DFT results

At the SevenNet-l3i5 (machine-learned potential) level, AlIn4As4Sb (Imm2) shows a polycrystalline shear modulus in the Voigt-Reuss-Hill approximation of 20.14 GPa, an isotropic Young's modulus in the Voigt–Reuss–Hill (VRH) scheme of 53.16 GPa, a Poisson's ratio (Voigt–Reuss–Hill average) of 0.320, a Vickers hardness (empirical model) of 3.042 GPa, a longitudinal wave velocity of the polycrystalline aggregate of 3.864 km s⁻¹ and a shear sound speed (polycrystalline) of 1.990 km s⁻¹. According to HSEsol, Al4SiC4 (P6_3mc) has a calculated band-gap energy of 1.90 eV. Experiment gives it a band gap of 2.5 eV (hexagonal wurtzite-type Al4SiC4, phase modulated spectroscopic ellipsometry). At the rev-vdW-DF2 level, elemental fluorine (Fmmm) (at 4 GPa) (remark: doubtful) shows a harmonic mean of the directional hole effective masses of 2.065 m_0. At the GGA-PBEsol level, Co7Ni2 (Immm) shows a distance from Co to its farthest first-shell neighbor of 2.469 angstrom. According to LAK, CaB2S4 (Cccm) (remark: doubtful) has a harmonic mean of the directional hole effective masses of 0.674 m_0. At the GGA-PBEsol level, Ag3Fe (Pm-3m) (remark: not the ground state) shows a density of states N(E) averaged over approximately E_F ± 0.2 eV of 1.650 states/eV per atom, a ⟨v_F⟩ of 1.946 10⁵ m/s, a near-E_F spin polarization of -80.36 %, a polycrystalline shear modulus in the Voigt-Reuss-Hill approximation of 17.37 GPa, an isotropic Young's modulus in the Voigt–Reuss–Hill (VRH) scheme of 49.75 GPa and an elastic stiffness coefficient c11 of 136.7 GPa. At the MACE-MPA-0 (machine-learned potential) level, Pb2SnZn6Sc6 (C2/m) (at 3 GPa) shows a mean atomic volume of 19.2 Å³ per atom. According to r²SCAN, AlPt2Mn (Cmmm) (+2% biaxial strain in the (010) plane) (remark: not the ground state) has a magnetic moment per atom of 1.13 μB/atom.